- GaInSc2 (Fm-3m, #225): r2SCAN V/N 20.6 Å³ per atom
- FeLa2Sn4 (Amm2, #38): r2SCAN V/N 27.1 Å³ per atom
- N3Nd2Zr3 (P42/m, #84), spin-unpolarized: r2SCAN V/N 17.5 Å³ per atom
- BeMg2O3 (Cmc21, #36): r2SCAN V/N 8.8 Å³ per atom
- O3Ru (Ama2, #40): r2SCAN V/N 14.9 Å³ per atom
- Ca2Te4Th (Cmmm, #65): r2SCAN V/N 37.3 Å³ per atom
- Cr2OSe4Si (P-1, #2): r²SCAN+rVV10 V/N 20.6 Å³ per atom
- IrO12Tl6 (R-3, #148): r2SCAN V/N 13.6 Å³ per atom
- BaMg2Te3 (Pmn21, #31): r2SCAN V/N 37.3 Å³ per atom
- B4Mg5 (R-3m, #166): r2SCAN V/N 13.7 Å³ per atom
- LiNbO3-type O3SnZn (R3c, #161): r²SCAN+rVV10 V/N 11.2 Å³ per atom
- Co2MgY (Pmma, #51): r2SCAN V/N 18.3 Å³ per atom
- Mo2N3Y (C2/m, #12): r2SCAN V/N 12.4 Å³ per atom
- FeCr3N8 (P-6m2): r2SCAN V/N 8.0 Å³ per atom
- Li2MnNiO8P2 (P21/m, #11): r²SCAN+U V/N 10.3 Å³ per atom
- YCrNbO6 (Pc): r²SCAN+U V/N 11.3 Å³ per atom
- Al2MoTi3 (Cmmm, #65): r2SCAN V/N 16.0 Å³ per atom
- BaCu2O3 (I41/amd, #141): HSE06 V/N 14.4 Å³ per atom
- CaN8Na3W4 (R3m, #160): r2SCAN V/N 11.2 Å³ per atom
- BaCu2O2 (I41/amd, #141): r2SCAN V/N 16.5 Å³ per atom [expt.: volume = 16.48 Å³/atom (diffraction)]
- CCuTa4 (P2/m, #10): r2SCAN V/N 14.9 Å³ per atom
- Al3NTe3 (P-1, #2): r²SCAN+rVV10 V/N 27.1 Å³ per atom
- CHfO4 (P-6m2, #187): r²SCAN+rVV10 V/N 12.6 Å³ per atom
- Rh2SeSi2 (P21, #4): r²SCAN+rVV10 V/N 17.4 Å³ per atom